With r2SCAN+rVV10, we obtain for ZrTiAs in I4/mmm a cell volume per atom of 17.6 Å^3/atom.

With DFT-r2SCAN, we obtain for Mg6Cd2Ga in P-62m a cell volume per atom of 20.9 Å^3/atom.

With r2SCAN+rVV10, we obtain for Mg3CdTa2O9 in P3 a cell volume per atom of 11.2 Å^3/atom.

With DFT-r2SCAN, we obtain for tetragonal SrBe2Ge2 in P4/nmm, #129 a cell volume per atom of 17.1 Å^3/atom.

With DFT-r2SCAN, we obtain for Cs4Pd7H4 in P-3m1 a cell volume per atom of 21.1 Å^3/atom.

With DFT-r2SCAN, we obtain for orthorhombic IrBeSi in Pnma, #62 a cell volume per atom of 12.0 Å^3/atom.

Calculations on orthorhombic K4P3 in Cmcm, #63 with r2SCAN+rVV10 yield a cell volume per atom of 29.3 Å^3/atom. As measured, K4P3 (Cmcm) has a volume of 29.86 Å³/atom (diffraction).

Calculations on Li2CdGeO4 in I-4 with DFT-r2SCAN yield a cell volume per atom of 11.9 Å^3/atom. In experiments on Li2CdGeO4 (Pmn21), the volume is 11.65 Å³/atom (diffraction).

With r2SCAN+U, we obtain for tetragonal CoMnF4 in P4/mmm, #123 a cell volume per atom of 10.9 Å^3/atom.

With r2SCAN+rVV10, we obtain for TiSi2O6 in P43212 a cell volume per atom of 15.2 Å^3/atom.

Calculations on RaBaBi in I4/mmm with r2SCAN+rVV10 yield a cell volume per atom of 46.8 Å^3/atom.

With r2SCAN+rVV10, we obtain for cubic CoCuSi2 in Fm-3m, #225 a cell volume per atom of 11.2 Å^3/atom.

With DFT-r2SCAN, we obtain for Pt2AlTaO8 in Immm a cell volume per atom of 10.7 Å^3/atom.

Calculations on rhombohedral Li3B2 in R-3m, #166 with r2SCAN+rVV10 yield a cell volume per atom of 13.3 Å^3/atom.

With r2SCAN+rVV10, we obtain for orthorhombic NaLiAg2Te2 in Pmc21, #26 a cell volume per atom of 23.6 Å^3/atom.

Calculations on cubic RbEuCl3 in Pm-3m, #221 with r2SCAN+rVV10 yield a cell volume per atom of 34.4 Å^3/atom.